Calculated properties

Formula & Space group & System & Functional & Remark & Result & measured \\
\hline
EuPdAl$_{4}$ & Cmcm & - & r²SCAN & - & bulk elastic modulus 80 GPa & - \\
Cs$_{4}$CdBiP & R3m & - & GGA-PBE & - & V/N 53.4 A^3/atom & - \\
BeThN$_{2}$ & R$\bar{3}$m & - & r²SCAN & - & V/N 16.4 A^3/atom & - \\
LuBeSn & P6$_{3}$/mmc & - & r²SCAN & - & shear elastic modulus 59.7 GPa; elastic modulus (E) 144 GPa & - \\
Na$_{2}$(OH)I & C2/c & - & GGA-PBE & - & shear elastic modulus 3.7 GPa; elastic modulus (E) 10 GPa & - \\
WFeSi & Pnma & no spin & r²SCAN & - & E$_{f}$ -0.16 eV per atom & - \\
ordered Sc$_{0.5}$Ga$_{0.5}$N & P3m1 & - & GGA-PBE & - & calculated band gap 2.07 eV & - \\
tetragonal Pt$_{2}$MnGa & - & transition: Curie & r2SCAN linear response, Monte Carlo & - & T$_{C}$ from linear-response J$_{ij}$ 389 K & - \\
Sr2CrS3 & P4/nmm & - & r²SCAN & - & net magnetization 0.00 Bohr magnetons per atom & - \\
KSbS$_{2}$ & C2/c & start: r²SCAN & GW (G0W0 from r2SCAN) & - & calculated band gap 2.74 eV & band gap = 1.67 eV (polycrystal, 300 K, database entry flagged as not calculated) \\
ZrWO$_{5}$ & Cmcm & - & GGA-PBE & - & calculated direct gap E$_{g}$^dir 3.19 eV & - \\
CaPdPo & F$\bar{4}$3m & - & HSE & - & calculated band gap 0.00 eV & - \\
SrFeN$_{2}$ & I$\bar{4}$2d & - & r²SCAN & - & V/N 13.7 A^3/atom & - \\
NdCrS$_{3}$ & Pnma & - & r2SCAN linear response, Monte Carlo & - & AFM transition temperature T_N from linear-response J$_{ij}$ 124 K & - \\
BiNi$_{3}$O$_{6}$ & C2/m & - & r2SCAN+rVV10 & - & V/N 11.7 A^3/atom & - \\
KSn$_{2}$I$_{5}$ & I4/mcm & - & r2SCAN+rVV10 & - & E$_{f}$ -0.81 eV per atom & - \\
Cs$_{3}$Bi$_{2}$Cl$_{9}$ & P$\bar{3}$m1 & - & r2SCAN+rVV10 & - & theoretical density 4.08 g/cm3; atomization energy per atom 3.17 eV per atom & Cs3Bi2Cl9 (Pnma): density = 3.848 g/cm³ (298 K) \\
HgSiO$_{2}$ & P6/mmm & - & a Pourbaix diagram (r2SCAN, with tabulated energies of ions and oxides) & - & worst-case fractional loss of atoms except O and H by dissolution or volatilisation at pH 1 for potentials from −0.7 to 0.7 V 100 %; V(O-containing solid products)/V(parent) at maximum ΔG$_{pbx}$ over −0.7 to 0.7 V, pH 1 0.0; maximum Pourbaix decomposition energy at pH 1 from −0.7 to 0.7 V 0.32 eV per atom & - \\
Li3V2Si2O10 & Cm & - & r2SCAN+U & the magnetic order is undecided & net magnetization 0.00 Bohr magnetons per atom & - \\
Rb2CuVSe4 & Fddd & - & GGA-PBE & - & net magnetization 0.00 Bohr magnetons per atom & - \\
Ca$_{2}$Rh$_{6}$B$_{3}$ & P$\bar{6}$m2 & - & r²SCAN & - & E$_{f}$ -0.60 eV per atom & - \\
Tl$_{3}$PS$_{4}$ & C2/m & - & HSE & - & calculated direct gap E$_{g}$^dir 2.48 eV & Tl3PS4 (Pnma): band gap = 2.2 eV (from P K emission and absorption edges, error 0.3 eV, X-ray emission and absorption) \\
Y3Ni2 & C2/m & - & r²SCAN & - & net magnetization 0.07 Bohr magnetons per atom & - \\
N$_{3}$Cl & Cmc2$_{1}$ & - & r2SCAN+D4 & - & E$_{f}$ 0.73 eV per atom & - \\
TlPaOS$_{2}$ & P4/nmm & - & r2SCAN+rVV10 & - & E$_{f}$ -1.94 eV per atom & - \\
EuB4O7 & Cm & - & the learned potential PET-OMATPES, at its own relaxed structure and not DFT's & - & MLFF-relaxed volume 8.84 A^3/atom; MLIP formation energy of the MLIP-relaxed structure -2.654 eV per atom; energy above hull after MLIP-only relaxation 141 meV/atom & - \\
InAsF$_{6}$ & R$\bar{3}$m & - & r2SCAN+U & - & calculated direct gap E$_{g}$^dir 4.13 eV & - \\
KSc$_{2}$InSe$_{4}$ & P$\bar{6}$m2 & - & r2SCAN+rVV10 & - & theoretical density 4.58 g/cm3; energy relative to competing phases 19 meV/atom; atomization energy per atom 4.47 eV per atom & - \\
La$_{2}$CrO$_{2}$I$_{4}$ & P2$_{1}$/m & - & r2SCAN+U & - & E$_{f}$ -2.27 eV per atom & - \\
CuTiBr$_{4}$ & P2$_{1}$ & - & r2SCAN+U+rVV10 & - & E$_{f}$ -1.02 eV per atom & - \\
HfWC$_{2}$ & P6$_{3}$/mmc & - & GGA-PBE & - & net magnetization 0.00 Bohr magnetons per atom & - \\
LaNi$_{2}$P$_{2}$ & I4/mmm & - & r²SCAN & - & shear elastic modulus 50 GPa; elastic modulus (E) 129 GPa & - \\